DFT results

| compound | symmetry | case | functional | remark | calculated smallest direct gap [eV] | experiment |
|---|---|---|---|---|---|---|
| ordered In$_{0.5}$Ga$_{0.5}$N | #26 | under uniaxial strain of -1.5% in the [001] direction, other dimensions fixed | HSE06@PBE | - | 1.522 | In0.5Ga0.5N (alloy, wurtzite, P63mc): band gap = 1.75 eV (film, 295 K, optical absorption) |
| Cu1 Rb5 Se3 | #189 | under biaxial strain of +1% in the (11$\bar{2}$0) plane | GGA-PBEsol | - | 0.397 | - |
| titanium dioxide | #122 | keeping the SnO$_{2}$ lattice | r2SCANh | - | 4.944 | unstrained TiO2 (anatase, I41/amd): smallest direct gap = 3.5 eV |
| HfSnS3Se | P3m1 | +2.4% uniaxial strain along [1-100], other dimensions held | GGA-PBE | - | 1.292 | - |
| CdGeN2 | P3m1 | +3% biaxial strain in the (10-10) plane | GGA-PBEsol | doubtful: the gap is so narrow that the bands may be crossed or inverted | 0.035 | - |
| Al1 Ga2 In1 O6 | #146 | under biaxial strain of -3% in the (0001) plane | LDA | - | 2.653 | - |
| As1 Li2 Nb1 O6 | #146 | - | GGA-PBE | - | 2.873 | - |
| Mo1 S1 Te1 | #160 | under biaxial strain of +1.2% in the (0001) plane | GW (G₀W₀@PBEsol) | - | 1.647 | - |
| ordered Hf$_{0.6}$Zr$_{0.4}$O$_{2}$ | #166 | +4.5% equibiaxial strain in (10$\bar{1}$0), other strain components zero | GGA-PBEsol | - | 3.238 | - |
| BiSbAs2O8 | Pm | - | rVV10 | - | 3.093 | - |
| As1 Ga3 In2 N4 | #1 | under uniaxial strain of +2.4% in the [001] direction, other dimensions fixed | GGA-PBEsol | - | 0.152 | - |
| CsCl-type CsBr | Pm-3m | - | GW (G₀W₀@PBE) | - | 6.915 | band gap = 7.3 eV (CsCl type, mostly low-temperature values) |
| germanium monosulfide | - | 2D sheet | HSEsol | - | 2.617 | - |
| rubidium tetrafluoroborate | #127 | - | PBE0 | - | 9.029 | - |
| Al1 Ga2 Sb3 | #119 | - | GW (G₀W₀@PBE) | - | 0.764 | - |
| sphalerite-type cadmium selenide | - | +2% equibiaxial strain in (001), other strain components zero | PBEsol0 | - | 1.709 | unstrained CdSe (sphalerite, F-43m): band gap = 1.7 eV (300 K, direct) |
| Br2 O2 Pb1 Zr1 | #99 | - | HSE06@PBE | - | 4.050 | - |
| Ca1 I1 P1 Zn1 | #160 | - | GGA-PBE | - | 1.708 | - |
| Ba1 Hf2 O6 Pb1 | #123 | - | PBE0 | - | 5.577 | - |
| Ca1 Se2 | #139 | - | r2SCAN0+D4 | - | 2.087 | - |
| zinc aluminum selenide | #82 | ε_[001] = -1%, uniaxial | HSE06@PBE | - | 3.028 | unstrained ZnAl2Se4 (I-4): band gap = 3.52 eV (13 K, optical energy gap) |
| Cs2PtI6 | Fm-3m | +2.4% biaxial strain in the (001) plane, other dimensions held | HSE06@PBE | - | 1.402 | unstrained Cs2PtI6 (Fm-3m): band gap = 1.3 eV (powder, experimental gap) |
| ordered Sn$_{0.5}$Si$_{0.5}$O$_{2}$ | #113 | - | GGA-PBE | - | 1.732 | - |
| Ca2GeO4 | P21/c | on the lattice of Ca2SiO4 | PBE0 | - | 6.709 | - |